Calculated properties

optB88-vdW gives a two-dimensional structure of NbSe2 (+0.5% in-plane uniaxial strain perpendicular to the shortest lattice vector) a N(E) within ~0.2 eV of E_F of 0.944 states/eV per atom, a strain energy of 0.234 meV/atom and a uniaxial membrane stress (negative in compression) of 0.386 N/m. PBEsol predicts that TeMoSe6 [P4/mmm] (at 5 GPa) has a mean atomic volume of 31 Å^3/atom. HSE06@PBE predicts that LiYO2 [I4_1/amd, #141] (at the lattice parameters of LiInO2) has a calculated E_g of 5.9 eV. PBEsol gives a two-dimensional structure of ZrSnSe3Te (under an in-plane biaxial strain of +1.5%) a N(E) within ~0.2 eV of E_F of 0.181 states/eV per atom, a strain energy of 3.999 meV/atom and a mean in-plane 2D stress (positive = tensile) of 0.998 N/m. PBEsol gives SbNbTe4 [Cmmm, #65] a mean atomic volume of 32 Å^3/atom. r2SCAN gives Ni9Sn2Sb [I4/mmm, #139] (under uniaxial strain of +3% in the [100] direction) (remark: doubtful: the average over energy may be far from the value at the Fermi level itself, and can even change the other way) a N(E) within ~0.4 eV of E_F of 0.784 states/eV per atom. SCAN gives calcite-type VBO3 [R-3c] a net magnetic moment μ of 0.4 μB per atom. Measurements on it find a saturation moment per atom of 0.362 μB (single crystal, static magnetisation). HSE06@PBE gives Li2CdZnF6 [R3, #146] a calculated direct gap E_g,dir of 6.292 eV. PBEsol gives Ni2SiO4 [Fd-3m, #227] (+2.4% biaxial strain in (111), no Poisson relaxation) an average nearest-neighbor distance of 1.795 angstrom, a minimum first-shell coordination distance d_min of Si of 1.682 angstrom and a distance from Si to its farthest first-shell neighbor of 1.684 angstrom. PBEsol gives Pd2ZnBi [Fm-3m, #225] (at the lattice parameters of Pd2AgBi) a bulk modulus K of 110 GPa. PBEsol predicts that Sc2O3 [Pbcn] (on the lattice of Y2O3) has a calculated E_g of 3.2 eV. In experiments on unstrained Sc2O3 (Ia-3), the band gap is 5.9 eV (single crystal). PET-OMat-S (machine-learned potential) predicts that Mg4CePtAg2 [R-3m, #166] has a C44 of 12.55 GPa. PET-OMat-S (machine-learned potential) gives Ca3Ag3P2Sb [P-6, #174] a formation enthalpy of -0.7 eV/atom. MACE-MPA-0 (machine-learned potential) gives Pb2TiSnO6 [Fm-3m, #225] a lowest zone-center optical phonon frequency (negative if imaginary) of -142.5 cm⁻¹. PBEsol gives a two-dimensional structure of TaSe2 a work function φ of 4.7 eV. r2SCAN predicts that PrAu2Cd [Fm-3m] (remark: not the ground state; doubtful: the cells may be in different spin or electronic states, so their differences needn't come from the stated change) has a net magnetic moment μ of 0.6 μB per atom.